{"formula": "MoAg", "sg": "Cmmm", "case": "+2.25% shear strain between [010] and [100]", "xc": "PBEsol", "remark": "without LO-TO splitting", "highest zone-center phonon frequency [cm-1]": 211}
{"formula": "InAg", "sg": "No. 187", "case": "+0.75% uniaxial strain along [11-20]", "xc": "PET-MAD-S 1.6 (machine-learned potential)", "remark": "without LO-TO splitting", "highest zone-center phonon frequency [cm-1]": 144}
{"formula": "TiZr2HfSe8", "sg": "No. 121", "xc": "PBEsol+U", "remark": "without LO-TO splitting", "highest zone-center phonon frequency [cm-1]": 279}
{"formula": "AlCo2Ti", "sg": "No. 123", "xc": "PBEsol", "remark": "without LO-TO splitting", "highest zone-center phonon frequency [cm-1]": 401}
{"formula": "rocksalt ScS", "case": "+3% biaxial strain in the (111) plane", "xc": "PBE", "remark": "without LO-TO splitting", "highest zone-center phonon frequency [cm-1]": 286}
{"formula": "hcp Mg", "sg": "P63/mmc", "xc": "MEAM (force field)", "remark": "without LO-TO splitting", "highest zone-center phonon frequency [cm-1]": 248, "measured": "highest zone-centre phonon = 7.23 THz (hcp, 290 K, Γ3+ mode, from force-constant fit to measured phonon data)"}
{"formula": "GaInMgO4", "sg": "No. 160", "xc": "SevenNet-l3i5+D3(BJ) (machine-learned potential)", "remark": "without LO-TO splitting", "highest zone-center phonon frequency [cm-1]": 633}
{"formula": "zincblende InP", "sg": "No. 216", "xc": "rVV10", "remark": "without LO-TO splitting", "highest zone-center phonon frequency [cm-1]": 287, "measured": "highest zone-centre phonon = 306.9 cm⁻¹ (zinc blende (B3), confocal micro-Raman)"}
{"formula": "Zr3SrBa2O9", "sg": "No. 123", "xc": "PBE", "remark": "without LO-TO splitting", "highest zone-center phonon frequency [cm-1]": 740}
{"formula": "InPdCuAg", "sg": "No. 216", "xc": "PBEsol", "remark": "without LO-TO splitting", "highest zone-center phonon frequency [cm-1]": 177}
{"formula": "LiBiF4", "sg": "R-3m", "xc": "LDA", "remark": "without LO-TO splitting", "highest zone-center phonon frequency [cm-1]": 458}
{"formula": "6H-ZnS", "sg": "No. 186", "case": "-4.5% uniaxial strain along [0001]", "xc": "PBE", "remark": "without LO-TO splitting", "highest zone-center phonon frequency [cm-1]": 342, "measured": "unstrained ZnS (F-43m): highest zone-centre phonon = 276.9 cm⁻¹ (inelastic neutron scattering at room temperature)"}
{"formula": "Nb2TaC3", "sg": "No. 71", "case": "+2% biaxial strain in the (001) plane, other dimensions held", "xc": "r2SCAN", "remark": "without LO-TO splitting", "highest zone-center phonon frequency [cm-1]": 616}
{"formula": "HgZnS2", "sg": "No. 156", "xc": "PBEsol", "remark": "without LO-TO splitting", "highest zone-center phonon frequency [cm-1]": 325}
{"formula": "HfSi5N8", "sg": "No. 82", "xc": "PET-MAD-S 1.6 (machine-learned potential)", "remark": "without LO-TO splitting", "highest zone-center phonon frequency [cm-1]": 986}
{"formula": "W2NbCN2", "sg": "No. 187", "xc": "PET-OMAD-S (machine-learned potential)", "remark": "without LO-TO splitting", "highest zone-center phonon frequency [cm-1]": 694}